DFT results

LuAl3N4 (P3m1, No. 156), Cd on the Al site (site 3 of 3), 16.7% Cd | r2SCAN (remark: doubtful) | total spin moment per cell: 1 μ_B | max. atomic spin moment m_s: 0.662 μ_B
Fe2CoNi2 (Imm2) | MACE-MPA-0 (machine-learned potential) (remark: doubtful: the cell and its end members may not have kept one structure) | ΔE_mix vs. Immm Fe2Ni3 and Immm Fe2Co3: 23.48 meV atom⁻¹
LaScSb (I4/mmm, No. 139), (100) surface plane, 4.5 Å film | MACE-MPA-0 (machine-learned potential) | specific surface energy: 0.86 J/m²
CdSnAs2 (R-3m), (11-20) surface, 6.0 Å film | optB88-vdW | calculated electronic band gap: 0.00 eV [observed: bulk CdSnAs2 (I-42d): band gap = 0.26 eV]
Th2SiGe (Pmc2_1, No. 26), (010) surface plane, 17.6 Å film | PET-MAD-S 1.6 (machine-learned potential) | specific surface energy: 1.45 J/m²
GaAlAsSb (R3m, No. 160) | MACE-MPA-0 (machine-learned potential) (remark: without LO-TO splitting) | highest Γ-point phonon frequency: 305 1/cm
GeSiO4 (P2/c, No. 13), (001) surface plane, 9.3 Å film | MACE-MPA-0 (machine-learned potential) | specific surface energy: 1.30 J/m²
Al5In3Ga2As10 (Pm, No. 6) | LAK | hole conductivity effective mass (directional harmonic mean): 0.214 m₀
HfSn2S6 (R-3, No. 148), two-dimensional structure, 2 layers | HSE06@PBE | calculated electronic band gap: 1.92 eV
Sn2GeSe6 (P-31m, No. 162), two-dimensional structure, 2 layers | HSE06@PBE | calculated electronic band gap: 0.98 eV
C15 ZrV2 | r2SCAN | D(E) averaged from about 0.4 eV below to about 0.4 eV above E_F: 1.803 states/eV per atom
1T-PtSe2 | vdW-DF-cx | D(E) averaged from about 0.4 eV below to about 0.4 eV above E_F: 0.264 states/eV per atom